Simulation summary

| compound | symmetry | system | method | remark | result | observed |
|---|---|---|---|---|---|---|
| Sn2PbSi | #187 | - | LDA | - | calculated E_gap 0.00 eV | - |
| ordered BaGa0.5Al0.5 | #160 | +4.5% biaxial strain in (0001), no Poisson relaxation | PET-OMat-S (machine-learned potential) | without LO-TO splitting | highest optical phonon frequency at Γ 219 1/cm | - |
| KNaRb2Se2 | #99 | - | HSE06 | - | enthalpy of formation -0.99 eV/atom | - |
| TaO | #166 | at 4 GPa | HSE06 | - | average volume per atom 10.7 Å³/atom | TaO (Fm-3m) at ambient pressure: volume 10.81 Å³/atom (diffraction) |
| MgCa2S3 | #71 | - | r²SCAN | doubtful | average electron effective mass 0.44 m0 | - |
| AgCaYF6 | #143 | - | HSE06 | without LO-TO splitting | highest optical phonon frequency at Γ 410 1/cm | - |
| Gd2S3-type Sc2O3 | Pnma | - | HISS | - | calculated minimum vertical band gap 4.871 eV | Sc2O3 (Ia-3): band gap 6.0 eV (approximate) |
| Na2TaBiO6 | #146 | (10-10) in-plane biaxial strain of -0.8% | v2-sregTM | - | calculated minimum vertical band gap 2.007 eV | - |
| MgScNO | #51 | - | MACE-MPA-0 (machine-learned potential) | - | lowest zone-center optical phonon frequency (negative if imaginary) 129.3 1/cm | - |
| AlSCl | P3m1 | +0.5% uniaxial strain along [1-100] | PET-OMAD-S+D3(BJ) (machine-learned potential) | - | average volume per atom 22.1 Å³/atom | - |
| YMoN3 | Cmcm | - | SevenNet-l3i5 (machine-learned potential) | - | isotropic shear modulus μ (Hill approximation) 44.11 GPa; Young's modulus E in the Hill approximation 116.2 GPa; ν (Hill average) 0.317; longitudinal sound speed in the polycrystalline material 5.484 km s⁻¹; polycrystalline transverse sound velocity 2.837 km s⁻¹; Debye temperature from elastic wave velocities 394.7 K | - |
| PbGe2S2Se | #36 | - | LDA | doubtful: it includes the strain energy of another functional's geometry | enthalpy of formation -0.30 eV/atom | - |
| spinel CdGa2O4 | #227 | - | BEEF-vdW | - | average volume per atom 12.1 Å³/atom | - |
| V3SnN | #221 | - | vdW-DF3-opt2 | - | average volume per atom 12.8 Å³/atom | - |
| Ni5PdB6 | #8 | - | MS0 | - | density of states within about 0.4 eV of the Fermi energy 0.243 states/eV per atom | - |
| Y2TiNbSi2 | #115 | - | r2SCAN+D3(BJ)-ATM | - | spin polarization P close to the Fermi level 40.28 %; largest local spin magnetic moment μ_spin 0.188 μB | - |
| Ca2Cu2PAs | #187 | +1.6% uniaxial strain parallel to [1-100] | BLYP | - | calculated E_gap 0.15 eV | - |
| SrAlF6 | Fm-3m | +2.4% biaxial strain in the (001) plane | r²SCAN | - | lowest zone-center optical phonon frequency (negative if imaginary) 49.18 1/cm | - |
| CdZnSnSe4 | #82 | (001) in-plane biaxial strain of +1% | r²SCAN | - | εs 10.5 | - |
| chalcopyrite CuGaS2 | I-42d | +1.5% biaxial strain in the (001) plane | GW (G₀W₀@HSE06) | - | calculated E_gap 2.08 eV | unstrained CuGaS2 (chalcopyrite, I-42d): band gap 2.5 eV |
| MgCdZn2Se2S2 | #5 | - | r²SCAN | - | average volume per atom 23.3 Å³/atom | - |
| TiO2 | R3m | - | HSE06+D3(BJ) | - | calculated minimum vertical band gap 2.731 eV | TiO2 (anatase, I41/amd): smallest direct gap 3.5 eV |
| CsZnI3 | #36 | at 3 GPa | r²SCAN | - | average volume per atom 37.0 Å³/atom | - |
| W2AlNi | #25 | - | r²SCAN | - | density 13.19 g cm⁻³; avg. NN distance rNN 2.599 angstrom; unit-cell edge length a 2.730 angstrom; lattice parameter b 4.387 angstrom; length of lattice vector c 4.766 angstrom; mean Al-site bond distance (CN = 12) 2.721 angstrom | - |
| BTeF | #156 | - | PET-MAD-S 1.6+D3(BJ) (machine-learned potential) | - | average volume per atom 19.6 Å³/atom | - |
| Hf4RhPd | P4/mmm | - | r2SCAN+SOC | - | density of states within about 0.2 eV of the Fermi energy 0.692 states/eV per atom | - |
| BaSb2O6 | #123 | (001) in-plane biaxial strain of +1% | vdW-DF-C09 | - | average volume per atom 15.2 Å³/atom | unstrained BaSb2O6 (P-31m): volume 15.59 Å³/atom (294 K, diffraction) |
| Ba2MnTeO6 | #225 | - | BEEF-vdW | not the ground state | largest local spin magnetic moment μ_spin 4.436 μB | ordered moment 4.34 μB (for Mn, 2.1 K, neutron powder diffraction) |
| BaZn2As2 | P4/mmm | - | rSCAN | - | calculated E_gap 0.00 eV | BaZn2As2 (tetragonal ThCr2Si2-type (beta), I4/mmm): band gap 0.23 eV (ceramic, four-probe dc conductivity) |
| AlB3As2P2 | #42 | - | LDA | - | calculated E_gap 0.60 eV | - |
| MgCd2O3 | #9 | - | WC | - | average volume per atom 14.8 Å³/atom | - |
| Co3Al2Ge2 | #71 | (100) in-plane biaxial strain of -1% | LAK | - | density of states within about 0.2 eV of the Fermi energy 0.401 states/eV per atom | - |